Computed values

| crystal | symmetry | method | result |
|---|---|---|---|
| Ni3BeSi2 | P-3m1 | r²SCAN | net magnetic moment 0.00 μB per atom |
| triclinic Nb6O24Sc5Zn | P1 | r²SCAN | largest atomic moment 0.11 μB |
| orthorhombic CaO4Ti2 (110) surface | Cmcm | r²SCAN | surface energy 1.37 J/m² |
| monoclinic Ca3MoO20Re4 | Cc | r²SCAN | density 5.20 g/cm³; energy above competing phases 29 meV/atom; cohesive energy 5.79 eV/atom |
| tetragonal MnMo2Si2 | P4/mbm | r²SCAN | net magnetic moment 0.00 μB per atom |
| trigonal Cs2O7Pb2Ti2 | P-3m1 | r²SCAN | formation energy -2.41 eV per atom |
| rhombohedral B2HfMgO6 | R-3 | a hybrid's calculation of manganese's light (HSE06 ΔSCF on r2SCAN+U's structure, scaled to measurement) | energy of Mn²⁺'s emission 1.96 eV |
| orthorhombic InLiMg2Te4 | Pmn2_1 | r2SCAN+rVV10 | volume 33.1 Å³ per atom |